Calculated properties

When orthorhombic ZrMoSi [No. 69] is calculated with PET-OMat-S (machine-learned potential), the lowest zone-centre optic mode frequency (negative when imaginary) is 127.6 cm-1. We ran DFT (LDA) on CsCl-type AlRu and found that its unit cell dimension a is 2.956 Å, its D_calc is 8.232 g cm⁻³, its mean NN distance is 2.560 Å and its min. internuclear distance is 2.560 Å. Measurements on AlRu (Pm-3m) find a = 2.992 Å (diffraction) and a density of 7.95 g/cm³ (B2). When a thin film exposing the (0001) face of SiO2 (about 7 Å thick) is calculated with PBE+D3(BJ), the CBM depth below vacuum is 4.81 eV. We ran DFT (PBE) on tetragonal Pt2Si [No. 139] and found that its density of states N(E) averaged over approximately E_F ± 0.2 eV is 0.249 states/eV per atom and its mean Fermi velocity ⟨v_F⟩ is 10.57 10⁵ m/s. We ran DFT (PBEsol) on hexagonal CuBi [No. 194] and found that its density of states N(E) averaged over approximately E_F ± 0.2 eV is 0.398 states/eV per atom and its mean Fermi velocity ⟨v_F⟩ is 8.931 10⁵ m/s. We ran DFT (PBEsol) on monoclinic LiAgSe(100) [No. 4] (12.3 Å film) and found that its E_vac − E_VBM is 4.94 eV. When hexagonal WMo2C3(11-20) [No. 187] (5.8 Å film) is calculated with DFT (PBE), the calculated band gap is 0.00 eV. When trigonal LiGaS2(10-10) [No. 164] (18.3 Å film) is calculated with PW91, the E_vac − E_VBM is 6.32 eV. When tetragonal NbNiAl2(100) [No. 119] (5.7 Å film) is calculated with DFT (PBE), the density of states N(E) averaged over approximately E_F ± 0.2 eV is 0.734 states/eV per atom. We ran PBE+D3(BJ) on a two-dimensional crystal of monoclinic ScNbS4 [No. 10] (2 layers) and found that its mean NN distance is 2.459 Å, its geometric thickness (center to center of the outermost atoms) is 8.529 Å and its average spacing between adjacent layers is 5.606 Å. When a neutral Se vacancy in a sheet of Sn2S3Se (36-atom cell) is calculated with revPBE, the E_vac − E_VBM is 5.73 eV. When rhombohedral Ga4P2AsSb(11-20) [No. 160] (8.1 Å film) is calculated with DFT (r2SCAN), the surface energy σ is 0.63 J/m². We ran DFT (PBE) on BaSrSi4 [C2221] and found that its Voigt–Reuss–Hill shear modulus is 32.98 GPa, its VRH Young's modulus is 82.53 GPa, its ΔE_mix vs. P4332 BaSi2 and P4332 SrSi2 is 1.08 meV atom⁻¹, its Poisson's ratio from the Hill-averaged bulk and shear moduli is 0.251, its longitudinal wave speed c_L in a polycrystal is 5.109 km/s and its transverse sound velocity v_t of the polycrystalline aggregate is 2.945 km/s. We ran DFT (r2SCAN) on orthorhombic HfPtSi2(010) [No. 26] (6.8 Å film) and found that its WF is 3.50 eV. When tetragonal Cd2STe [No. 115] is calculated with DFT (PBEsol), the elastic tensor component C44 is 19.99 GPa, the Poisson's ratio from the Hill-averaged bulk and shear moduli is 0.363, the longitudinal wave speed c_L in a polycrystal is 3.584 km/s, the transverse sound velocity v_t of the polycrystalline aggregate is 1.660 km/s and the Debye temperature from elastic constants is 180.7 K. When tetragonal Mg2SeS [No. 123] is calculated with PBEsol+D3(BJ), the calculated band gap is 2.07 eV. We ran PET-MAD-S 1.6 (machine-learned potential) on a tin-on-aluminum substitution (next to 3 Al, 3 Cu, 3 Ni and 1 Pt) in rhombohedral PtNiCuAl3 [No. 160] (1 in 12) and found that its substitution energy E_sub is 0.35 eV. When an indium-on-molybdenum substitution (site 1 of 4) in trigonal Mo4S4Se3Te [No. 156] (1 in 12) is calculated with PBE+D3(BJ), the unit cell dimension a is 3.246 Å, the cell parameter along the c axis is 25.33 Å, the average bond length at the dopant site (6 nearest neighbors) is 2.839 Å and the volumetric strain based on volume per atom is 1.701 %. When monoclinic Sr2MgB2S6(100) [No. 12] (14.5 Å film) is calculated with DFT (PBEsol), the surface energy σ is 0.50 J/m². When the (101) surface of KFe2As2 [I4/mmm] (3.6 Å film) is calculated with DFT (r2SCAN) (remark: doubtful: the k-mesh, or the interpolation on it, may be too coarse), the total magnetic moment per atom is 0.87 μB/atom. When cubic CsKSnCl6 [No. 216] is calculated with DFT (PBE) (remark: without LO-TO splitting), the ω_max(Γ) is 286 cm-1. We ran HSEsol on an indium-on-lead substitution in orthorhombic Pb2ZrTiO6 [No. 25] (1 in 8) and found that its calculated HOMO-LUMO gap is 1.277 eV, its M_tot per cell is 1 μ_B and its largest local magnetic moment (spin contribution) is 0.163 μ_B. We ran PET-OMat-S+D3(BJ) (machine-learned potential) on triclinic AlGa2As2Sb [No. 1] and found that its formation energy is -0.23 eV atom⁻¹. We ran PET-MAD-S 1.6 (machine-learned potential) on trigonal Mg3CdZn4Se8 [No. 156] and found that its elastic tensor component C44 is 17.45 GPa, its maximum zone-centre phonon frequency ω_max of the modelled cell is 319.2 cm-1 and its ΔE_mix vs. P3m1 CdZnSe2 and P3m1 MgZnSe2 is -0.045 meV atom⁻¹.